Mg5Se2Te3 (R3m) by PET-MAD-S 1.6 (machine-learned potential) => bulk modulus 40 GPa
CdZn2SeTeS (Cm) by HSE => lowest optical phonon frequency at Γ (imaginary shown as negative) 33.54 cm-1
Ba2SrLa3Ca6 (I4mm) by GGA-PBEsol => bulk modulus 17 GPa
InGa5Sb6 (R3) by HSE => average volume per atom 30 Å^3/atom
germanium selenide (R-3m) by r2SCAN+rVV10 => average volume per atom 24 Å^3/atom [expt.: GeSe (Pnma): volume 22.91 Å³/atom (diffraction)]
Cs2GeCl5Br (I4mm), [110] axis strained uniaxially by -0.8% by GGA-PBEsol => average volume per atom 30 Å^3/atom
YZn3Ni2 (Cmmm) by HSE => heat of formation -0.3 eV per atom
L10 AuCu (P4/mmm), -2.4% uniaxial strain along [001] by revTPSS => average volume per atom 14 Å^3/atom [expt.: unstrained AuCu (P4/mmm): volume 14.39 Å³/atom (diffraction)]